DFT results

* KAlSe₂ (I4̄2d, #122): r2SCAN atomic volume 28.7 A^3/atom
* ordered SbSeBr₀.₇₅Cl₀.₂₅ (Cm, #8): rVV10 atomic volume 30.2 A^3/atom
* La₂Se₃ (R3̄c, #167): r2SCAN atomic volume 33.7 A^3/atom
* Ba₂NaO₃ (Immm, #71): r2SCAN atomic volume 18.5 A^3/atom
* Li4CuNBr2 (Immm): PBEsol atomic volume 16.9 A^3/atom
* CsClF2 (R-3m): r2SCAN atomic volume 29.6 A^3/atom
* L21 YAu₂In: PET-OMat-S (machine-learned potential) atomic volume 21.3 A^3/atom [experiment: volume 20.47 Å³/atom (diffraction)]
* Al₂NP (Pmn2₁, #31), (001) biaxial strain, ε = +2%: r2SCAN atomic volume 15.0 A^3/atom
* Mg2AsP7 (P1), -2% biaxial strain in the (001) plane: PBEsol0+SOC atomic volume 19.1 A^3/atom
* Ti2TaVMn (Fmm2): PBEsol atomic volume 14.5 A^3/atom
* Hf2ZrGeO8 (I-42m): r2SCAN atomic volume 10.9 A^3/atom
* SrLaRu (Cmcm, #63): MACE-MPA-0 (machine-learned potential) atomic volume 32.7 A^3/atom
* MgAg₂GeS₄ (I4̄2m, #121): LDA atomic volume 21.1 A^3/atom
* C₅N₄ (R3c, #161), external pressure of 1 GPa: r2SCAN+D4 atomic volume 13.1 A^3/atom
* TaB (Cmcm, #63), (001) biaxial strain, ε = +0.8%: TM atomic volume 11.3 A^3/atom [experiment: unstrained TaB (Cmcm): volume 11.21 Å³/atom (diffraction)]
* KLiCdO2 (P3m1): PBEsol atomic volume 14.4 A^3/atom